Computed values

Calculations on the (110) surface of Ti4As3 [I-43d] with r2SCAN meta-GGA yield a surface energy per unit area of 1.53 J m⁻². With r2SCAN+rVV10, we obtain for LaPdSb2 [P4/nmm] a mean atomic volume of 25.6 Å³/atom. With r2SCAN meta-GGA, we obtain for Sc2Pd3Sn [P-3m1] a mass per unit volume of 8.29 g cm⁻³, an E_compound − E_competing phases of 10 meV per atom, a cohesive energy of 4.83 eV per atom and a DOS at the Fermi level of 0.48 per eV per atom. Calculations on Ti6Al2O [Fm-3m] with r2SCAN meta-GGA yield a lowest E_f (antisite pair) of 1.98 eV. With r2SCAN meta-GGA, we obtain for Na3SrMnN3 [P-31m] a bulk modulus K of 32 GPa. Calculations on AgAuS [P2_1/m] with r2SCAN meta-GGA yield a modulus of rigidity (G) of 11 GPa and an E of 30 GPa. With r2SCAN meta-GGA, we obtain for Ba3Zr2O7 [I4/mmm] (remark: no self-trapped carrier was found) a self-trapping energy E_ST for electrons of 0.00 eV and a self-trapping energy E_ST of an electron polaron on a metal or metalloid atom of 0.00 eV. With r2SCAN+rVV10, we obtain for PdB12S11O54 [P1] a bulk modulus K of 39 GPa. Calculations on Bi8PdSi7O28 [P1] with r2SCAN meta-GGA yield a mass per unit volume of 6.63 g cm⁻³, an E_compound − E_competing phases of 95 meV per atom and a cohesive energy of 5.08 eV per atom. Calculations on the (110) surface of fcc elemental lithium with r2SCAN meta-GGA yield a workfunction of 3.02 eV. As measured, Li (bcc, Im-3m) has a work function of 2.9 eV (polycrystal, field emission). Calculations on the (20-21) surface of Co3GaGe2 [P6/mmm] with r2SCAN meta-GGA yield a surface energy per unit area of 1.67 J m⁻². With r2SCAN meta-GGA, we obtain for PbCu3O6 [C2/m] a mass per unit volume of 6.45 g cm⁻³, an E_compound − E_competing phases of 123 meV per atom, a cohesive energy of 3.79 eV per atom and a DOS at the Fermi level of 0.10 per eV per atom. With r2SCAN+rVV10, we obtain for RbAs [P2_12_12_1] a mean atomic volume of 33.8 Å³/atom. In experiments on it, the volume is 34.27 Å³/atom (diffraction). With r2SCAN+rVV10, we obtain for AgZn2AlTe4 [I-4] a bulk modulus K of 51 GPa. With r2SCAN meta-GGA, we obtain for HfB [Cmcm] a mass per unit volume of 12.18 g cm⁻³, a cohesive energy of 7.05 eV per atom and a DOS at the Fermi level of 0.393 per eV per atom. When HfB (cubic, Fm-3m) is measured, the density is 12.8 g/cm³ (theoretical density). With r2SCAN meta-GGA, we obtain for La15Ni8O32 [Cm] a bulk modulus K of 149 GPa. Calculations on Lu2MgS4 [Pnma] with r2SCAN meta-GGA yield a formation energy per atom of -2.08 eV per atom. Calculations on hafnium diphosphate [P2_1/c] with HSE06 hybrid DFT yield a calculated bandgap of 7.12 eV. Calculations on In2SiS3 [P-1] with r2SCAN+rVV10 yield a formation energy per atom of -0.57 eV per atom. Calculations on ScWSi [P-62m] with r2SCAN meta-GGA yield a mass per unit volume of 8.49 g cm⁻³, an E_compound − E_competing phases of 199 meV per atom, a cohesive energy of 5.94 eV per atom and a DOS at the Fermi level of 0.70 per eV per atom. Calculations on Fe3Co3Sn2 [Pmmm] with r2SCAN meta-GGA yield a net magnetic moment μ of 1.55 μB per atom. Calculations on the (001) surface of InZr2S4 [P2/m] with r2SCAN meta-GGA (remark: on (001), next to In) yield a r2SCAN dissociative adsorption energy of NH3 (adjacent fragments) of 1.06 eV. Calculations on the (010) surface of Sc2Au [Pnma] with DFT (PBEsol) yield a surface energy per unit area of 1.51 J m⁻². Calculations on Mg8Sn8BiSb15 [C2] with HSEsol yield a net magnetic moment μ of 0.00 μB per atom.